Calculated properties

At the DFT-r2SCAN level, lead aluminate (PbAl2O4) [Ama2, orthorhombic] shows a volume per atom of 14 Å³ per atom. As measured, it has a volume of 14.14 Å³/atom (diffraction).
At the DFT-HSE06 level, Cd2Ge2As3P [C2] shows a volume per atom of 25 Å³ per atom.
According to DFT-r2SCAN, SrCaAl4O8 [Imm2, orthorhombic] has a volume per atom of 13 Å³ per atom.
At the the RPA on formation and cohesion (on r2SCAN's orbitals) level, dipotassium cyanamide (K2CN2) [C2/m, monoclinic] shows a compound formation energy from RPA total energies of -0.53 eV atom⁻¹.
According to r2SCAN+rVV10, a (10-14)-oriented LiScSe2 surface [R-3m, rhombohedral] has a surface energy per unit area of 0.6 J/m^2.
At the DFT-HSE06 level, CaV4O9 [P4/n, tetragonal] shows a calculated VBM–CBM gap of 4.0 eV.
According to DFT-r2SCAN, Zr3WN6 [Ia-3, cubic] has a net spin moment of 0.0 μB/atom.
According to DFT-r2SCAN, AgGaSeS [Cc, monoclinic] has a volume per atom of 23 Å³ per atom.
At the DFT-HSE06 level, telluronevskite (Bi3TeSe2) shows a calculated VBM–CBM gap of 0.0 eV.
At the the RPA on the volume (on r2SCAN's orbitals) level, Li3SrCuN2 [I41md] shows an equilibrium volume V0 within the random phase approximation (RPA) of 13.60 Å³ per atom.
According to DFT-PBEsol, the (301) surface of Ti4Ni4Ge7 [I4/mmm] (no spin) has a surface energy per unit area of 1.7 J/m^2.
At the DFT-r2SCAN level, the (11-2) surface of Li6Ti2O7 [C2/c] shows a surface energy per unit area of 0.8 J/m^2.
According to DFT-r2SCAN, TiPdSi [Pnma] has a B0 of 179 GPa.
At the DFT-PBEsol level, Th3SiBi2 [P-3m1, trigonal] shows a B0 of 83 GPa.
At the PBEsol+DMFT at 600 K with a fixed double counting level, Fe4AlSn [F-43m, cubic] (double counting: fixed, bands: pbesol, kelvin: 600) shows a percentage of magnetic-ion-derived states at the poorer edge of the DMFT gap Eg, reported as 0 if Eg is zero or set by a wide band of 0.00 % and a DMFT average long-lived local moment per Fe atom of 1.73 Bohr magnetons.
At the DFT-r2SCAN level, a (110)-oriented Cd2Sn2Sb3N surface [C2, monoclinic] shows a surface energy per unit area of 0.4 J/m^2.
According to r2SCAN+U, rhodonite (manganese(II) metasilicate) has a modulus of rigidity (G) of 45 GPa and a Young's modulus of elasticity of 118 GPa.
At the DFT-r2SCAN level, CaNi2Ga3 [Cmcm] shows a formation enthalpy of -0.5 eV atom⁻¹.
According to DFT-HSE06, TlYS2 [R-3m, rhombohedral] has a calculated VBM–CBM gap of 2.1 eV.
According to DFT-r2SCAN, LaIn5 [Cmmm, orthorhombic] has a ρ_calc of 7.39 g/cm³, an energy above the lowest-energy combination of other phases of 48 meV per atom, an atomization energy per atom of 3.01 eV atom⁻¹ and a total density of states (TDOS) at EF of 0.37 per eV per atom.
According to DFT-r2SCAN, ZnBeTe2 [I-42d, tetragonal] has a volume per atom of 25 Å³ per atom.
At the r2SCAN+rVV10 level, a (101)-oriented CuZnTe2 surface [I-42d, tetragonal] shows a surface energy per unit area of 0.6 J/m^2.
At the DFT-r2SCAN level, Ca3Mg2Fe(CO3)6 [P-1, triclinic] shows a formation enthalpy of -2.2 eV atom⁻¹.
At the DFT-r2SCAN level, C14 MoFe2 shows a net spin moment of 1.8 μB/atom.
At the G0W0@r2SCAN, before the exciton level, Li2ZrTeO6 [R3] shows a calculated Eg (G0W0, no excitonic correction) of 5.74 eV.
At the DFT-r2SCAN level, AlTiTaO6 [P4_2nm, tetragonal] shows a volume per atom of 10 Å³ per atom.
According to DFT-r2SCAN, RhPt5 [P4/mmm, tetragonal] has a B0 of 262 GPa.
According to DFT-r2SCAN, L12 Ti3Al [Pm-3m] has a maximum local magnetic moment of 0.45 Bohr magnetons, a saturation magnetization of 0.00 T, a magnitude of the spin polarization at the Fermi level of 0.00 % and a magnetic energy difference ΔE = E_other − EFM (lowest-energy other order) of -5 meV per magnetic atom.
According to r2SCAN+U, Mg3NiO4 [I4/mmm] has a net spin moment of 0.0 μB/atom.
According to DFT-HSE06, BaCaMgAs2 [Cmc2_1, orthorhombic] has a calculated minimum direct band gap of 1.47 eV.
According to r2SCAN+U, Mg5VO6 [C2/m, monoclinic] has a net spin moment of 0.0 μB/atom.
At the DFT-r2SCAN level, Fe2Cd [Fd-3m] shows a volume per atom of 15 Å³ per atom.